Calculations on HoAu2 (I4/mmm) with r2SCAN yield a plasma energy (a) of 5.0 eV and a plasma energy (c) of 5.3 eV. With HSE06 + spin-orbit coupling, we obtain for electrons in Ga5As2PS3 (Pmm2) a highest power factor over relaxation time (300 K) of 4.9 ×10¹⁰ W/(m K² s), a highest power factor over relaxation time (600 K) of 17 ×10¹⁰ W/(m K² s) and a highest power factor over relaxation time (900 K) of 40 ×10¹⁰ W/(m K² s). Calculations on K4EuP2S8 (Ibam) (at 300 K) with r2SCAN+rVV10 yield a median free path (heat carriers) of 7.8 nm, a median speed (heat carriers) of 2.1 km/s and a median lifetime (heat carriers) of 3.6 ps. With r2SCAN, we obtain for Cs2TiGe3O9 (P63/m) a volume of 15.7 Å³/atom. Measurements on it find a volume of 15.46 Å³/atom (diffraction). With r2SCAN+rVV10, we obtain for ordered Mg0.8Cd0.2Se (P3m1) (for T = 300 K) a frequency below which heat is carried (50%) of 55 cm-1 and a frequency below which heat is carried (90%) of 97 cm-1. Calculations on Ba7Bi4O (C2/m) with r2SCAN + spin-orbit coupling (remark: The undoped crystal's own electrons and holes change the coefficient by 10 μV/K or more up to 10¹⁸ per cm³ at 600 K and up to 10¹⁹ at 900 K, and the second set's often at heavier doping and lower temperature too. Those values, of which some even have their sign reversed, hang on the gap, and on giving electrons and holes the same relaxation time. r2SCAN usually makes a gap too narrow. HSE06 gives these bands a gap of 1.09 eV) yield a undoped carriers of each sign (600 K) of 4e+16 per cm³ and a undoped carriers of each sign (900 K) of 1.6e+18 per cm³. Calculations on SrLaMgRuO6 (Pc) with r2SCAN (remark: without LO-TO splitting) yield a top optical phonon of 738 cm-1. With r2SCAN, we obtain for TiGa2 (I41/amd) an electron phonon coupling lambda of 0.21, a three lowest branches share of lambda of 11 %, a superconducting temperature of 0.00 K, a superconducting temperature anisotropic of 0.00 K, a Sommerfeld coefficient with phonon enhancement of 2.5 mJ/(K² mol of formula units) and a states of both spins at Fermi level of 0.29 per eV per atom.